Calculated properties

| compound | space group | case | theory | remark | result | measured |
|---|---|---|---|---|---|---|
| NdZnSbO | P4/nmm | (102) surface plane | band alignment in G0W0 (on r2SCAN's bands) | 4f levels left out | ionisation energy by G0W0 4.38 eV; electron affinity by G0W0 at the most stable face 3.46 eV | - |
| CrFe3As4 | Pm | - | r²SCAN | - | bulk modulus 74 GPa | - |
| FeIrO4 | I41md | - | r²SCAN | - | shear modulus 86 GPa; Young's modulus 229 GPa | - |
| wurtzite beryllium selenide | - | - | DD-RSH-CAM with spin-orbit coupling | - | computed excess of the least direct gap over the band gap by DD-RSH-CAM 0.91 eV | - |
| Ni2Sn | P63/mmc | point defect B_i | r²SCAN | - | binding energy of one added B atom -0.72 eV; volume that one added B atom takes up 12.1 Å³; change of the cell's net moment with one B atom added 0.00 μB | - |
| MoNiP8 | P-31c | (11-20) surface plane, no spin | r²SCAN | - | surface energy 1.1 J/m2 | - |
| PbVO(P2O7) | P212121 | - | r2SCAN+U | - | net moment 0.0 μB/atom | - |
| Mn8FeNi9Al18 | C2/m | - | r²SCAN | - | bulk modulus 120 GPa | - |
| SrPd6As4 | P-6m2 | (10-10) surface | r²SCAN | - | surface energy 0.8 J/m2 | - |
| FeSi-type osmium monosilicide | P213 | - | HSE06 | - | computed least direct gap 1.19 eV; computed band gap with spin-orbit coupling 0.76 eV | band gap 0.34 eV (cubic), band gap 0.34 eV (direct) |
| Rh2PtSn4 | R-3m | - | r²SCAN | - | shear modulus 46 GPa; Young's modulus 124 GPa | - |
| NaMnCrF6 | P321 | - | r2SCAN+U | - | volume 13 Å³/atom | volume 12.98 Å³/atom (diffraction) |